compound; space group; method; result; observed
hexagonal K3Ta3O6(BO3)2; P-62m, hexagonal; HSE06; computed band gap 4.23 eV; band gap 4.2 eV (powder)
α-scandium; -; r²SCAN; formation energy 0.00 eV per atom; -
sphalerite-type cadmium telluride; -; DD-r2SCANH with spin-orbit coupling; computed band gap 1.59 eV; band gap 1.44 eV (β, 300 K)
orthorhombic MnNiSi; Pnma, orthorhombic; r2SCAN+DMFT at 600 K with a fixed double counting; "resistivity's change with a tenth of the assumed scattering rate 1 %; paramagnet's power factor at 600 K by DMFT 0.0 μW/(cm K²); electrons' thermal conductivity at 600 K by DMFT 7.25 W/(m K)"; -